First-principles data

crystal  symmetry  case  functional  remark  result  measured
rutile ruthenium dioxide  -  +1.2% biaxial strain in the (001) plane  PBEsol  -  volume 10.4 A^3/atom  unstrained RuO2 (P42/mnm): volume 10.45 Å³/atom (diffraction)
Li2FeCuO4  I-4m2  -  PET-OMat-S (machine-learned potential)  without LO-TO splitting  highest Γ-point phonon frequency 541 cm-1  -
Ta2Mo3Co3  Amm2  at 6 GPa  PET-OMAD-S (machine-learned potential)  -  volume 13.7 A^3/atom  -
CaSrZr2O6  Cmmm  -  SCAN  -  harmonic average of the effective mass of holes over crystal directions 1.293 m_e  -
SnSiO4  Pnc2  -  AM05  -  conduction-band effective mass 0.26 m_e  -
ordered Hg0.5Zn0.5O  P3m1  -  PBE  -  elastic stiffness coefficient c44 13.82 GPa; Poisson's ratio (Voigt–Reuss–Hill average) 0.400; isotropic aggregate VP 3.838 km/s; isotropic aggregate VS 1.567 km/s; ΘD (elastic) 214.4 K  -
Cs2CuBiI6  P4/mmm  -  PET-MAD-S 1.6 (machine-learned potential)  -  volume 42.9 A^3/atom  -
ordered Si0.5Ge0.5  Pmma  -  PBE  -  lattice constant a 3.970 Å; b lattice parameter 3.965 Å; lattice constant c 11.23 Å; calculated density 3.784 g cm⁻³; avg. NN distance rNN 2.420 Å  -
CdZn2S3  Imm2  +0.5% biaxial strain in the (100) plane  PET-OMat-S+D3(BJ) (machine-learned potential)  -  E_strained − E_unstrained 0.388 meV atom⁻¹; ⟨σ∥⟩ (tension positive) 0.601 GPa  -
GeSb2SeTe3  -  2D form, +1% uniaxial strain along a shortest lattice vector  PBE  -  calculated bandgap energy 0.56 eV  -
Sc2F3Br3  R3  -  PBE+D3(BJ)  -  elastic stiffness coefficient c33 18.06 GPa; elastic stiffness coefficient c44 1.47 GPa; Poisson's ratio (Voigt–Reuss–Hill average) 0.336  -
Ga6P5As  P3m1  +6.75% shear strain between [0001] and [1-100]  LDA  -  calculated direct band gap 0.870 eV  -
ScF3  Pm-3m  -  GW (G0W0@PBE)  -  calculated bandgap energy 10.92 eV  -
BaBi2Te4  -  sheet  PBEsol  -  calculated bandgap energy 1.10 eV  -
FeNiP2Br2  Pm  at 9 GPa  r2SCAN  -  calculated bandgap energy 0.00 eV  -
ordered Sn0.5Si0.125Ge0.375  Pm  -  PBE  -  near-Fermi-level density of states (DOS, window half-width ≈ 0.2 eV) 0.022 states/eV per atom  -